[HSEsol] MoSeTe, sheet: theoretical band gap = 1.9 eV
[revPBE] La2AgInSb4 (P-4m2): theoretical band gap = 0.0 eV
[DFT-HSE06] SiGe9 (R3m) (remark: doubtful: the step to a band edge, which was taken from another method's bands, may not hold here): theoretical band gap = 0.8 eV
[DFT-PBE] Pt3Ni3Al2 (Pmmm), +2.4% biaxial strain in the (001) plane, other dimensions held: theoretical band gap = 0.0 eV
[DFT (LDA)] alpha-cesium tin bromide: theoretical band gap = 0.4 eV
[GLLB-SC] alpha-lithium metaborate: theoretical band gap = 9.8 eV [experiment: optical gap = 7.56 eV (vacuum-UV transmission cutoff)]
[DFT-PBE] ScIn2GaO6 (R3), +1.5% biaxial strain in the (0001) plane: theoretical band gap = 2.3 eV
[PBE+D3(BJ)] GeF4 (I4/mmm), at 2 GPa: theoretical band gap = 3.7 eV
[GLLB-SC] Cs2AgSbBr6 (Fm-3m), on the lattice of Cs2AgSbCl6: theoretical band gap = 0.9 eV [experiment: unstrained Cs2AgSbBr6 (double perovskite, Fm-3m): band gap = 1.64 eV (indirect)]
[DFT (LDA)] ScInN2 (Pna2_1): theoretical band gap = 2.1 eV
[DFT-PBEsol] phenacite-type germanium nitride: theoretical band gap = 2.1 eV
[DFT-PBE] GaAl2N3 (P3m1), +2% biaxial strain in the (0001) plane: theoretical band gap = 2.7 eV [experiment: GaAl2N3 (alloy, P63mc): band gap = 4.87 eV (film, optical transmittance and reflectance)]
[SCAN] In3As2Sb (P3m1): theoretical band gap = 0.0 eV
[RPBE] Ti2WCu3 (P3m1), at 15 GPa: theoretical band gap = 0.0 eV
[PBE0] TiSiO4 (titanium orthosilicate) (Cmmm), +2% uniaxial strain along [001], other dimensions held: theoretical band gap = 3.3 eV
[DFT-PBE] Y2Ga3Al2N7 (R3m), on the lattice of Y2Sc3Al2N7: theoretical band gap = 0.9 eV
[HSE06@PBE] Ga3P2As (Imm2), +2.4% uniaxial strain along [001], other dimensions held: theoretical band gap = 1.6 eV
[DFT-PBEsol] InAlO3 (R32): theoretical band gap = 2.5 eV
[DFT-HSE06] HfPtSe4 (P2/m): theoretical band gap = 0.5 eV
[GW (G₀W₀@PBE)] Ge2SSe (R-3m), at 1 GPa (remark: doubtful: the gap is so narrow that the bands may be crossed or inverted): theoretical band gap = 0.0 eV [experiment: Ge2SSe (alloy, Pnma) at ambient pressure: band gap = 1.28 eV (optical absorption)]
[PBEsol0] NaBr2F (P4/mmm), at 1.5 GPa: theoretical band gap = 2.0 eV
[DFT-PBEsol] Na4CdTl3 (P-4m2), -3% biaxial strain in the (100) plane: theoretical band gap = 0.0 eV
[PBE0] CuI (P4/nmm): theoretical band gap = 3.5 eV [experiment: CuI (γ, zincblende, F-43m): band gap = 3.12 eV (0 K, direct)]
[DFT-PBE] HfSn2O6 (P-3m1): theoretical band gap = 1.4 eV